crystal & symmetry & system & functional & remark & result & experiment \\
\hline
PtS$_{3}$SeSn & - & sheet, uniaxially strained by +6% along a shortest lattice vector, transverse dimensions unchanged & GGA-PBE & - & avg. NN distance r$_{NN}$ 2.469 Å; thickness between the outermost atoms 2.719 Å; min. Se–1NN distance 2.546 Å; longest Se bond length in the first coordination shell 2.718 Å & - \\
AgCo$_{2}$Cu & P-6m2 & - & SevenNet-0 (machine-learned potential) & - & enthalpy of formation 0.33 eV atom⁻¹ & - \\
strontium zirconium oxide & Amm2 & - & GGA-PBE & - & V/N 14.5 Å³ per atom & SrZrO3 (Pnma): volume = 13.79 Å³/atom (diffraction) \\
O$_{4}$TiW & Cmmm & under uniaxial strain of +2.4% in the [010] direction & GGA-PBE & - & calculated E$_{g}$ 0.00 eV & - \\
ZrMo3Fe3Ge6 & Cmm2 & +2.4% shear strain between [010] and [100] & GGA-PBE & not the ground state & magnetic moment per atom 0.54 μ_B/atom & - \\
AlGa$_{3}$P$_{4}$ & P-43m & -2.4% isotropic strain within the (001) plane & GGA-PBE & - & hole effective mass (harmonic mean over directions) 0.244 m_e; strain energy 10.48 meV/atom; mean in-plane stress σ$_{∥}$ (positive = tensile) -3.356 GPa & - \\
VO2(B) & C2/m & - & GGA-PBE & - & V/N 11.5 Å³ per atom & volume = 11.42 Å³/atom (diffraction) \\
wurtzite zinc(II) sulfide & P6$_{3}$mc & under uniaxial strain of -0.5% in the [0001] direction & Stillinger-Weber (force field) & - & V/N 19.7 Å³ per atom & unstrained ZnS (P63mc): volume = 19.81 Å³/atom (diffraction) \\
AlO$_{3}$Y & P3m1 & at a pressure of 2 GPa & vdW-DF-cx & - & frequency of the lowest Γ-point optical mode (negative values denote imaginary frequencies) 152.5 cm-1 & - \\
AlCo$_{2}$Fe & P4/mmm & - & PET-OMat-S (machine-learned potential) & - & bulk modulus B 182 GPa & - \\
AsHg$_{3}$ISe$_{4}$ & - & sheet, biaxial in-plane strain ε = +2% & HSE06@PBE & - & calculated E$_{g}$ 2.66 eV & - \\
HgSe$_{2}$Zn & P3m1 & - & SevenNet-0 (machine-learned potential) & - & V/N 27.2 Å³ per atom & - \\
AlGaN$_{2}$ & Cm & under uniaxial strain of +1% in the [010] direction & DFT-LDA & - & calculated E$_{g}$ 3.08 eV & - \\
Cu$_{3}$Ni$_{2}$ & R-3m & - & GGA-PBEsol & - & length of lattice vector a 2.481 Å; c 30.54 Å; density ρ 9.422 g/cm^3; avg. NN distance r$_{NN}$ 2.480 Å; min. Cu–1NN distance 2.480 Å; longest Cu bond length in the first coordination shell 2.521 Å & - \\
RuSi$_{2}$ & Fm-3m & - & r2SCAN meta-GGA & - & V/N 14.9 Å³ per atom & - \\
MgTiO3 & P4mm & - & SevenNet-0 (machine-learned potential) & - & frequency of the lowest Γ-point optical mode (negative values denote imaginary frequencies) 51.00 cm-1 & - \\